Task: estimate the MVS result for Mn4Fe3Al in #71.
Answer: computed band-gap energy 0.00 eV

Task: estimate the optPBE-vdW result for CrBrI2 in Cmcm (remark: not the ground state).
Answer: me* 0.80 m0

Q: What does DFT-PBEsol give for ScPd in #65 (remark: doubtful: it relaxed to a cell whose proportions differ from the given one's by over 8%)?
A: The volume is 17.5 Å³/atom.
Experiment gives ScPd (Pm-3m) a volume of 17.69 Å³/atom (diffraction).

Q: What does DFT-HSE06 give for Y3ScPt4Ag4 in Cm (+3.6% uniaxial strain along [100])?
A: The volume is 20.1 Å³/atom.

Task: estimate the r2SCAN+SOC result for CrPt5 in #123.
Answer: magnetization M 0.47 μB per atom

Q: What does DFT-HSE06 give for NaBe4P3 in #166 (remark: doubtful: it includes the strain energy of another functional's geometry)?
A: The heat of formation is -0.40 eV per atom.

Q: What does DFT (LDA) give for Pb2CdS2Se in #5 (remark: doubtful: the gap is so narrow that the bands may be inverted)?
A: The me* is 0.17 m0.

Q: What does r2SCAN+rVV10 give for MoSe2 in P-6m2 (at 2 GPa)?
A: The orientationally averaged effective hole mass (harmonic average) is 0.945 m0 and the median photon energy of the optical transitions is 3.850 eV.
As measured, MoSe2 (P63/mmc) has a hole mass of 0.6 m_e (monolayer, 80 K, micro-ARPES).

Task: estimate the r2SCAN+D3(BJ)-ATM result for HfTiNb2Se2Te6 in #1.
Answer: electronic DOS in a window of about ±0.4 eV centered on the Fermi energy 0.547 states/eV per atom

Q: What does DFT-PBEsol give for B5N3PAs in #44?
A: The volume is 8.3 Å³/atom.

Task: estimate the QSGW result for InAlPSb in #156.
Answer: computed band-gap energy 1.07 eV

Task: estimate the HSE06+D3(BJ) result for C4H12I2CuN20 in #104.
Answer: computed band-gap energy 2.83 eV

Q: What does DFT-r2SCAN give for Hf3TiC2S2 in #164 (remark: doubtful: the average over energy may be far from the value at the Fermi level itself, and can even change the other way)?
A: The electronic DOS in a window of about ±0.4 eV centered on the Fermi energy is 0.215 states/eV per atom.

Task: estimate the N12 result for Ca5Li2 in #15.
Answer: computed band-gap energy 0.00 eV

Task: estimate the DFT-HSE06 result for NaYIn2I6 in #146.
Answer: heat of formation -1.20 eV per atom

Task: estimate the DFT-PBEsol result for cubic WC.
Answer: heat of formation 0.22 eV per atom
In experiments on WC (P-6m2), the formation enthalpy is -40.166 kJ/mol (298 K).